Simulation summary

DFT-LDA run on In2TeS [Fmmm], +3% biaxial strain in the (010) plane finished: calculated minimum vertical band gap = 0.202 eV
r²SCAN run on vanadium pentoxide, atomically thin sheet, +3% uniaxial strain along the shortest lattice vector finished: calculated minimum vertical band gap = 2.705 eV
r²SCAN run on SnSi3O8 [Cmmm] finished: calculated minimum vertical band gap = 4.544 eV
GGA-PBE run on B1 aluminum nitride finished: calculated minimum vertical band gap = 5.404 eV [experiment: AlN (F-43m): smallest direct gap 5.93 eV (film, spectroscopic ellipsometry)]
GGA-PBEsol run on Ge2Bi2Te5 [Cm], -1% biaxial strain in the (100) plane (remark: doubtful: the gap is so narrow that the bands may be crossed or inverted) finished: calculated minimum vertical band gap = 0.223 eV
HSE06@PBE run on rhombohedral Ta2LiNaO6 [R3] finished: calculated minimum vertical band gap = 5.236 eV
HSE06@PBE run on Na2LaYO4 [C2/m], -1% uniaxial strain along [100] finished: calculated minimum vertical band gap = 5.739 eV
HSE run on Mo3Se5S, atomically thin sheet, under an in-plane biaxial strain of -0.75% finished: calculated minimum vertical band gap = 2.054 eV
rev-vdW-DF2 run on cubic hafnium(IV) nitride [I-43d] finished: calculated minimum vertical band gap = 1.978 eV [experiment: Hf3N4 (cubic Th3P4 type, I-43d): band gap 1.8 eV (nearly direct; spectroscopy combined with theory, soft X-ray spectroscopy)]
r²SCAN run on tetragonal SnZnO2 [P4mm] finished: calculated minimum vertical band gap = 2.165 eV
PBE0@PBE run on monoclinic gallium(III) telluride [Cc] finished: calculated minimum vertical band gap = 2.006 eV
r²SCAN run on K2CaC2O6 [R-3m], +1.5% biaxial strain in the (0001) plane finished: calculated minimum vertical band gap = 5.104 eV
GW (G₀W₀@PBE) run on 2H-aluminum phosphide, under biaxial strain of -1% in the (0001) plane finished: calculated minimum vertical band gap = 3.489 eV [experiment: unstrained AlP (phase not stated): smallest direct gap 3.62 eV (77 K)]
PBE0@PBE run on smithsonite (zinc carbonate) [R-3c] finished: calculated minimum vertical band gap = 7.373 eV
HSE06@PBE run on rhombohedral Pb2F3Cl [R3m] finished: calculated minimum vertical band gap = 5.276 eV
HSE06@PBE run on orthorhombic HfSi2O6 [C222], at the lattice parameters of GeSi2O6 finished: calculated minimum vertical band gap = 6.587 eV